First-principles data

Formula, Symmetry, System, Method, Remark, Result
hexagonal NbB₂(112̄2) surface, -, -, r²SCAN, -, surface energy per unit area 2.02 J/m²
CaInCrSe₄, Imma, -, r²SCAN, -, density ρ 4.71 g/cc; energy above the convex hull of competing phases 119 meV atom⁻¹; E_coh 3.67 eV atom⁻¹
MnPt₅Si, P4/mmm, -, r²SCAN, -, calculated band-gap energy 0.00 eV
CuGeSiAs3, Cm, (20-1) surface, RPBE, -, O adsorption energy (RPBE) 0.16 eV; E_ads of CO (RPBE) -0.38 eV; relative adsorption energy E_ad(O) − E_ad(CO) at the RPBE level 0.54 eV
Mg2Cu3Zn, R-3m, -, r²SCAN, -, ΔH_f -0.18 eV atom⁻¹
NdGa₃, P6₃/mmc, -, r²SCAN, -, shear modulus 47 GPa; modulus of elasticity 115 GPa
V₃₂C₁₅F, C2, spin-unpolarized, r²SCAN, -, volume 10.8 Å³ per atom
Mg₂Sn₂As₃P(100) surface, C2, -, r2SCAN+rVV10, -, surface energy per unit area 0.87 J/m²
LiFeGeO4, R3, -, HSE06, -, calculated band-gap energy 4.60 eV
Sc₂PdGe, Fm3̄m, -, r²SCAN, -, density ρ 6.11 g/cc; energy above the convex hull of competing phases 86 meV atom⁻¹; E_coh 4.85 eV atom⁻¹; electronic density of states at the Fermi level N(E_F) 0.53 per eV per atom
Ba3SrZrN4, P-1, no spin, r²SCAN, -, ΔH_f -1.06 eV atom⁻¹
Nb4W3, R-3m, (0001) surface, the study of adsorption in HSE06 (starting from r2SCAN's structures), on one of two sides that nearly tie, E_ads(H) from HSE06 -0.89 eV; E_ads(N) from HSE06 -2.21 eV; ΔΔE_ads(H − N) from HSE06 hybrid DFT 1.32 eV
Zr2Co17, R-3m, (12-32) surface, r²SCAN, -, surface energy per unit area 2.47 J/m²
Gd₂Tl, P6₃/mmc, -, r²SCAN, -, minimum swap energy ΔE_swap over pairs of unlike atoms 1.58 eV
Cs2LiSbCl6, Fm-3m, gap: HSE06, the Bethe-Salpeter equation (on r2SCAN's bands), -, "E_b^BSE (lowest singlet exciton) 0.868 eV; E(first bright exciton) − E(S_1) 0.000 meV; energy difference ΔE between the first non-dark singlet state and the lowest singlet state 0.000 meV; total oscillator strength of the lowest bright exciton 3.22 per nm³; f_osc (first bright exciton, optimal polarization) 3.2 per nm³; ΔE_ST 977.4 meV"
BaGd2Se6, Immm, -, r²SCAN, -, net magnetization 0.00 μB per atom
KBiSe2, R-3m, -, r2SCAN+rVV10, -, shear modulus 23 GPa; modulus of elasticity 57 GPa
monoclinic SrBiO₃(111) surface, -, -, r2SCAN+rVV10, perhaps lowered by a distortion, surface energy per unit area 0.87 J/m²
BaNiSi2, Pmmn, -, r²SCAN, -, ΔH_f -0.57 eV atom⁻¹
Sc4HfN5, Immm, -, r²SCAN, -, volume 11.4 Å³ per atom
L12 TaRh₃(221) surface, -, -, r²SCAN, -, surface energy per unit area 2.83 J/m²
CaFe2O4-type SrY₂O₄, -, -, an estimate of Ce³⁺'s light (PBEsol ΔSCF and a learned potential's force constants), -, predicted Stokes shift ΔS of the Ce³⁺ activator 0.27 eV; estimated spectral width of each of the two luminescence bands of trivalent cerium at 300 K 222 meV
Pd₃Se₄(100) surface, C2/m, -, RPBE, -, E_vac − E_F 5.21 eV
ZrTi2C2, R-3m, -, r²SCAN, -, density ρ 5.21 g/cc; energy above the convex hull of competing phases 96 meV atom⁻¹; E_coh 6.86 eV atom⁻¹; electronic density of states at the Fermi level N(E_F) 0.58 per eV per atom
Gd₃AuO₆, P1̄, -, HSE06, -, calculated E_g^dir 3.53 eV
AgMg₂AlTe₄, I4̄2m, -, HSE06, -, HSE06 hole complexity factor 0.8; hole mass m_h along the lowest-mass direction with the HSE06 hybrid functional 0.66 mₑ; HSE06 hole effective mass along the heaviest direction 0.95 mₑ; smallest HSE06-calculated vertical energy distance from the hole band to the next band near the VB edge 0.05 eV; assured p-type complexity factor at the HSE06 level 0.8; assured hole DOS mass m_dh calculated with the HSE06 hybrid functional 0.74 mₑ
MoIrSi, Pnma, -, r²SCAN, -, shear modulus 136 GPa; modulus of elasticity 350 GPa
BaSb₂Se₄, P2₁/c, -, r2SCAN+rVV10, -, ΔH_f -0.94 eV atom⁻¹
NaGaGeS₄, P2₁/c, -, r2SCAN+rVV10, -, shear modulus 7 GPa; modulus of elasticity 18 GPa
CdSc₂Te₄, Fd3̄m, -, HSE06, -, calculated E_g^dir 0.53 eV; calculated band gap including spin-orbit coupling 0.21 eV
LiBa₈Ag₇Te₈F₈, I4̄m2, -, r2SCAN+rVV10, -, density ρ 6.42 g/cc; energy above the convex hull of competing phases 5 meV atom⁻¹; E_coh 4.39 eV atom⁻¹
Sr₂ZnMoO₆, I4/m, -, DD-r2SCANH with spin-orbit coupling, -, minimum direct energy gap less the fundamental gap with the dielectric-dependent hybrid DD-r²SCANH 0.19 eV